First-principles data

- ZrMg2O4 [I-42d]: DFT (r2SCAN) lattice constant a 7.267 Å, lattice constant c 7.182 Å
- bcc In, substitutional cadmium dopant, sublattice concentration 1/32: DFT (LDA) (remark: doubtful) density of states within about 0.4 eV of the Fermi level 0.502 states/eV per atom
- HfSSe [P2/m], 2D sheet, layer count 2: optB88-vdW cleavage energy 0.42 J/m²
- W2S3Te [R3m], V substituting for W (next to 3 S and 3 Te), 1 in 8: PBE+D3(BJ) lattice constant a 3.242 Å, lattice constant c 37.13 Å, mean distance from the doped site to its 6 nearest neighbours 2.505 Å, change in volume per atom -0.672 %
- ZrHfN2Cl2 [R3m], 2D sheet, layer count 2: optB88-vdW (remark: doubtful) ionization potential 6.86 eV
- PdTe2 [Pa-3], neutral Te vacancy, 24-atom cell: DFT (PBEsol) mean outward shift of the defect site's first shell of neighbours -0.001 Å, largest shift of a host atom 0.225 Å
- NaKBr2F8 [I422], neutral interstitial lithium atom, relative to the pure elements, supercell of 24 atoms: MACE-MPA-0+D3(BJ) (machine-learned potential) formation energy -3.10 eV
- geikielite (MgTiO3) [R-3]: DFT (PBEsol) volume 10.2 Å³ per atom [lab value: volume = 10.25 Å³/atom (diffraction)]
- Ge3N4 [I-43d], boron incorporated on the germanium sublattice, sublattice concentration 1/12: revPBE net spin moment of the cell 1 μB, largest spin moment on one atom 0.040 μB
- Zn2Cd5SSe6 [R3m], neutral cadmium vacancy defect (site 5 of 5), relative to the pure elements, supercell of 42 atoms: DFT (PBEsol) formation energy 3.15 eV
- β-Ta2N(10-10) slab, 18.2 Å slab: DFT (PBEsol) work function 4.13 eV
- K, (001) film, about 8 Å thick, with Pb for the outermost K: DFT (PBEsol) (remark: doubtful) density of states within about 0.2 eV of the Fermi level 1.350 states/eV per atom
- ScAl3O6 [P-3m1], (10-10) surface, 5.4 Å film: hybrid DFT (HSE06) calculated band gap 4.63 eV
- rhombohedral LaGaO3 [R-3c], Si substituting for Ga, 1 in 6: DFT (PBE) substitution energy -0.14 eV
- Zr2HfN3 [I4/mmm]: PET-MAD-S 1.6 (machine-learned potential) (remark: without LO-TO splitting) highest zone-center phonon frequency 492 cm⁻¹
- NbSiC2 [P3m1], phosphorus incorporated on the silicon sublattice (site 1 of 3), sublattice concentration 1/9: DFT (r2SCAN) lattice constant a 3.195 Å, lattice constant c 16.57 Å, mean distance from the doped site to its 4 nearest neighbours 1.843 Å, change in volume per atom -0.578 %
- In2SeS(100) slab [Pmn21], 6.0 Å slab: RPBE electron affinity 4.54 eV
- BiSbSe3 [Pnma], (100) surface, 5.8 Å film: DFT (PBEsol) ionization potential 5.34 eV
- rock-salt ScN [Fm-3m], barium incorporated on the scandium sublattice, sublattice concentration 1/16: DFT (PBE) substitution energy 8.31 eV
- Ge3Si3N8 [R3], neutral nitrogen vacancy defect (next to 1 Ge and 2 Si), relative to the pure elements, supercell of 28 atoms: RPBE (remark: doubtful: it includes the strain energy of another functional's geometry) formation energy 3.54 eV
- HgPd2Pt(010) slab [C2/m], 4.4 Å slab: MACE-MPA-0 (machine-learned potential) surface energy 1.26 J/m²
- Ga3InSe3S [P3m1], iodine incorporated on the selenium sublattice (site 1 of 3), sublattice concentration 1/12: PBE+D3(BJ) substitution energy 1.06 eV
- Al3As2Sb [P3m1]: DFT (PBEsol) lattice constant a 4.119 Å, lattice constant c 20.38 Å
- Pb7Na2 [P-3m1]: DFT (r2SCAN) volume 33.5 Å³ per atom